First-principles data

crystal; symmetry; theory; remark; formation energy [eV per atom]; expt.
Pd6AlSb; Amm2; r²SCAN+SOC; doubtful: it includes the strain energy of another functional's geometry; -0.5; -
MoRe2Te6; P-6m2, #187; optPBE-vdW; -; 0.1; -
cadmium germanium arsenide; Ama2, #40; HSE06; doubtful: it includes the strain energy of another functional's geometry; -0.1; CdGeAs2 (I-42d): formation enthalpy -64.8 kJ/mol
ZnTaNi2; P4/mmm; RPA@r²SCAN; -; -0.2; -
MgSeTe2Zn2; P3m1, #156; PBEsol; -; -0.6; -
Bi2LiNaO12Ti4; Amm2, #38; PBEsol; doubtful: it relaxed to a cell whose proportions differ from the given one's by over 8%; -2.5; -
Hf5Ru; P4/mmm, #123; r2SCAN; -; -0.2; -
B2 CuTi; Pm-3m, #221; PBEsol; -; 0.0; CuTi (P4/nmm): formation enthalpy -22.2 kJ/mol (powder, calorimetry)
GeOTi3; Pm-3m, #221; SevenNet-0 (machine-learned potential); -; -1.4; -
S7SeTi2Zr2; P3m1, #156; rev-vdW-DF2; -; -1.5; -
CrCu3; I4/mmm, #139; LDA; -; 0.3; -
Al3Mg4Rh8Si; Pm-3m, #221; HSE06; doubtful: it includes the strain energy of another functional's geometry; -1.1; -
TaW6Mo; P4/mmm; SevenNet-0 (machine-learned potential); -; -0.1; -
SmAgAuGa2; P4/nmm; r2SCAN; -; -0.5; -
O4TiV; I-4m2, #119; SCAN; doubtful: it includes the strain energy of another functional's geometry; -3.0; -
TaTi2W5; P4_2/mmc, #131; PBEsol; -; 0.0; -
BiSc4SnTe2; P2/m, #10; MACE-MPA-0 (machine-learned potential); -; -0.9; -
GeIr2Mn; Fm-3m, #225; rSCAN; doubtful: it includes the strain energy of another functional's geometry; -0.3; -
Li3Pd2PtSc3Si3; Imm2, #44; revTPSS; doubtful: it includes the strain energy of another functional's geometry; -0.8; -
Ga2TaSbO8; Cmmm; PBEsol; -; -2.1; -
Al3Ga3Pd4; Pc, #7; r2SCAN; -; -0.7; -
CdSr2RhO5; Immm; PBEsol; -; -1.7; -
Au4Mg3Nb; P4/mmm, #123; OFR2; -; -0.4; -
PbHgSSe; P2/m; PET-OMAD-S (machine-learned potential); -; -0.3; -
Au2La3Si4; C2/m, #12; HSE06; -; -0.9; -
Ge2HfSe2Te2; C2/m, #12; rev-vdW-DF2; -; -0.4; -
Al4BGaP6; Cm, #8; r2SCAN; -; -0.5; -
SrLi2O2; I41/amd; r2SCAN; -; -2.2; -
As2HfMgTi2; I4mm, #107; r2SCAN; -; -0.7; -
BHf2Pt6; Fm-3m, #225; PBEsol; -; -0.8; -
CoIrSi; P63/mmc; r2SCAN; -; -0.3; -
AlAs2Ga3P2; Cm, #8; LDA; -; -0.4; -